Computed values

Ge2Sb2Se2Te3 (Cm), +1% uniaxial strain along [100]
functional: PET-OMat-S (machine-learned potential)
V/N: 31.0 Å³/atom

Sn2NiLi2 (I4_1/amd, #141)
functional: GGA-PBE
magnetic moment per atom: 0.00 μB/atom

Mo2TiZrSi4 (Pmm2, #25)
functional: RPBE
near-Fermi-level density of states (DOS, window half-width ≈ 0.2 eV): 0.633 states/eV per atom

SrV2Sb2O7 (R32)
functional: PBE+U
V/N: 18.4 Å³/atom

ordered Sn0.2Si0.8C (I-4m2, #119)
functional: GGA-PBE
calculated direct band gap: 1.228 eV

inverse perovskite SnSr3O
functional: optB88-vdW
V/N: 27.2 Å³/atom

hexagonal diamond Sn (P63/mmc)
functional: revPBE
K0: 34 GPa
observed: Sn (I41/amd): bulk modulus 58.2 GPa (cast)

RuCoNi2Ge4 (Pm), +3% biaxial strain in the (001) plane
functional: GGA-PBEsol
V/N: 13.9 Å³/atom

SiC (P-6m2, #187), +1.2% biaxial strain parallel to (0001)
functional: GFN1-xTB (tight binding)
remark: doubtful
effective mass of electrons: 0.83 m_e
observed: unstrained SiC (α, P63mc): electron mass 0.6 m_e (averaged effective mass)

PdCoFe2 (P4/mmm, #123), uniaxial strain ∥ [001]: -2.4%
functional: SevenNet-l3i5 (machine-learned potential)
remark: doubtful: it relaxed to a cell whose proportions differ from the given one's by over 8%
V/N: 12.7 Å³/atom

WSSe, freestanding sheet, ε_biax = +0.8% in plane
functional: r²SCAN
remark: doubtful
E_vac − E_CBM: 4.32 eV

Sn4Ni3Co3S4 (Cm, #8), -1.6% biaxial strain parallel to (001)
functional: r²SCAN
near-Fermi-level density of states (DOS, window half-width ≈ 0.4 eV): 0.554 states/eV per atom

ordered Mo0.75W0.25S2 (Pmm2, #25)
functional: vdW-DF-C09
V/N: 17.3 Å³/atom

MoWSe2Te2 (P-6m2, #187)
functional: rev-vdW-DF2
elastic constant C13: 12.34 GPa
elastic constant C33: 50.16 GPa
elastic constant C44: 19.27 GPa
Poisson's ratio (Voigt–Reuss–Hill average): 0.195

Li2Mg4CoAu (R-3m), -2.4% uniaxial strain along [0001]
functional: GGA-PBEsol
strain averaged over the two transverse directions: 0.423 %

NbP (I4_1md, #109)
functional: GGA-PBE
remark: doubtful
shear modulus (VRH average): 101.5 GPa
E_VRH: 257.9 GPa
elastic constant C11: 318.2 GPa
elastic constant C12: 162.8 GPa
elastic constant C13: 121.1 GPa
elastic constant C33: 262.7 GPa
observed: C11 350 GPa (tetragonal non-centrosymmetric, single crystal, 77 K, ultrasound pulse-echo), C33 280 GPa (tetragonal, 1.8 K, ultrasound pulse-echo with density)

SnTiBa2O6 (Pmm2, #25), +0.75% biaxial strain parallel to (001)
functional: GGA-PBE
strain energy Es: 1.336 meV/atom
average in-plane stress (tensile positive): 2.019 GPa

Fe4MnV (P-6m2, #187), +1.5% biaxial strain parallel to (0001)
functional: GGA-PBEsol
remark: doubtful
calculated band gap: 0.00 eV

GaInCd2O5 (P6_3/mmc, #194), -0.8% biaxial strain parallel to (10-10)
functional: GGA-PBE
strain energy Es: 0.973 meV/atom
average in-plane stress (tensile positive): -1.273 GPa

Mn2ReCSn (P4/mmm, #123)
functional: MACE-MPA-0 (machine-learned potential)
K0: 133 GPa

Zn3Sb2 (P4_2/nmc, #137)
functional: r²SCAN
near-Fermi-level density of states (DOS, window half-width ≈ 0.4 eV): 0.090 states/eV per atom

PbSi5C2Ge4 (Pm, #6)
functional: GFN1-xTB (tight binding)
V/N: 19.8 Å³/atom

anatase-type SnO2
functional: GGA-PBE
calculated band gap: 1.35 eV
observed: SnO2 (phase not stated): band gap 3.5 eV (approximate value, undoped n-type)

Co8Mo2NbTa (P3m1, #156)
functional: MACE-MPA-0 (machine-learned potential)
formation energy: -0.09 eV atom⁻¹